Simulation summary

Calculations on Ge2Bi2S5 (space group Cm) with evGW0@r2SCAN yield a calculated lowest direct band-gap energy E_dir of 0.982 eV. Calculations on SeOI2 (space group Pmmn, no. 59) with HSEsol yield a calculated lowest direct band-gap energy E_dir of 1.917 eV. Calculations on C2H3P (space group Cmc2_1, no. 36) with HSE06+D3 yield a calculated lowest direct band-gap energy E_dir of 4.659 eV and a hole effective mass mh* harmonically averaged over directions of 2.486 m0. With evGW0@r2SCAN, we obtain for Rb2InBiBr6 (space group Fm-3m, no. 225) a calculated lowest direct band-gap energy E_dir of 1.684 eV and a median photon energy of the optical transitions of 4.174 eV. Calculations on Mo3S5Se (space group R3, no. 146) with B3LYP yield a calculated lowest direct band-gap energy E_dir of 1.554 eV. With DFT (r2SCAN), we obtain for RbKCl2F12 (space group R-3) (+2% biaxial strain in the (11-20) plane) a calculated lowest direct band-gap energy E_dir of 3.548 eV. With TASK, we obtain for chalcopyrite-type CuPN2 (+0.8% biaxial strain in the (100) plane) a calculated lowest direct band-gap energy E_dir of 2.641 eV. Calculations on Na2H4InO4Cl (space group P4/nmm, no. 129) with DD-RSH-CAM yield a calculated lowest direct band-gap energy E_dir of 7.669 eV. Calculations on Ba2ScBiHf2O9 (space group Cmmm) with DFT (r2SCAN) yield a calculated lowest direct band-gap energy E_dir of 2.710 eV. Calculations on C6H16O4P2 (space group P-1, no. 2) (at 4 GPa) with B1WC yield a calculated lowest direct band-gap energy E_dir of 5.630 eV. With SCAN, we obtain for cotunnite hafnium(IV) oxide (space group Pnma, no. 62) a calculated lowest direct band-gap energy E_dir of 3.867 eV. Measurements on HfO2 (monoclinic, P21/c) find a smallest direct gap of 5.61 eV (powder, 300 K, diffuse reflectance). With rev-vdW-DF2, we obtain for AlGa2N3 (space group P-3m1, no. 164) a calculated lowest direct band-gap energy E_dir of 1.724 eV. Experimentally, AlGa2N3 (alloy, P63mc) has a band gap of 4.09 eV (film, photoluminescence peak). With HSE06+D3, we obtain for AlGaTe2 (space group Cm, no. 8) a calculated lowest direct band-gap energy E_dir of 1.839 eV and a hole effective mass mh* harmonically averaged over directions of 0.332 m0. Calculations on CdSe (cadmium(II) selenide) (space group R-3m, no. 166) with B3LYP yield a calculated lowest direct band-gap energy E_dir of 1.907 eV. When CdSe (P63mc) is measured, the band gap is 1.8 eV (0 K). Calculations on Cd3Hg5O8 (space group P1, no. 1) with GW (G0W0 from r2SCAN) yield a calculated lowest direct band-gap energy E_dir of 1.474 eV. With hybrid DFT (HSE06), we obtain for Ba2HfZrF12 (space group C222) (+1% biaxial strain in the (100) plane) a calculated lowest direct band-gap energy E_dir of 8.782 eV, a strain energy per atom of 1.183 meV/atom and an average of the two in-plane principal stresses (tension taken as positive) of 1.723 GPa. With DFT (LDA), we obtain for 2H-tungsten(IV) telluride (at 3 GPa) a calculated lowest direct band-gap energy E_dir of 0.948 eV. Calculations on LuPO4 (space group I41/amd) (on the lattice of LuSbO4) with DD-PBE0 yield a calculated lowest direct band-gap energy E_dir of 7.087 eV and a median photon energy of the optical transitions of 13.07 eV. With DFT (r2SCAN), we obtain for Hg2Zn5S5Se2 (space group R3m, no. 160) a calculated lowest direct band-gap energy E_dir of 1.076 eV. Calculations on Ti3Ni3PtSb4 (space group Cm, no. 8) with DFT (r2SCAN) yield a calculated lowest direct band-gap energy E_dir of 0.971 eV. With sX-LDA, we obtain for ScPb2TaO6 (space group P4/mbm, no. 127) a calculated lowest direct band-gap energy E_dir of 2.353 eV. Calculations on AlH2Br (space group C2/m, no. 12) with PBEsol+D3(BJ) yield a calculated lowest direct band-gap energy E_dir of 4.279 eV. Calculations on C26H26S2 (space group P-1) (at 3 GPa) with SCC-DFTB+LJ (tight binding) yield a calculated lowest direct band-gap energy E_dir of 2.705 eV. With HSE06+D3, we obtain for YZnPSe (space group R-3m, no. 166) (on the lattice of YZnPS) a calculated lowest direct band-gap energy E_dir of 1.495 eV. Calculations on CaGaAsO (space group P6_3mc, no. 186) (+0.75% shear strain between [0001] and [1-100]) with DFT (LDA) yield a calculated lowest direct band-gap energy E_dir of 1.420 eV. With MS0, we obtain for In2ScB2N5 (space group R3m) (on the lattice of In2GaB2N5) a calculated lowest direct band-gap energy E_dir of 1.377 eV. With rev-vdW-DF2, we obtain for Bi2Sb4SeTe8 (space group Cm, no. 8) (+3.6% biaxial strain in the (001) plane, other dimensions held) a calculated lowest direct band-gap energy E_dir of 0.153 eV. Calculations on C4H9N7 (space group P2_1/m, no. 11) with HSE06+D3(BJ) yield a calculated lowest direct band-gap energy E_dir of 6.734 eV. Calculations on KNiO6I (space group P312, no. 149) with hybrid DFT (HSE06) yield a calculated lowest direct band-gap energy E_dir of 3.262 eV. With HSE06+D3, we obtain for Sn2PtS6 (space group C2/m, no. 12) (-1.5% biaxial strain in the (001) plane) a calculated lowest direct band-gap energy E_dir of 2.473 eV, a strain energy per atom of 2.977 meV/atom and an average of the two in-plane principal stresses (tension taken as positive) of -1.353 GPa. With DFT (r2SCAN), we obtain for cubic zinc dioxide (-1.5% uniaxial strain along [111]) a calculated lowest direct band-gap energy E_dir of 2.941 eV. With DSH, we obtain for Rb2GeClBr5 (space group I4mm) (+2.4% biaxial strain in the (001) plane, other dimensions held) a calculated lowest direct band-gap energy E_dir of 3.819 eV.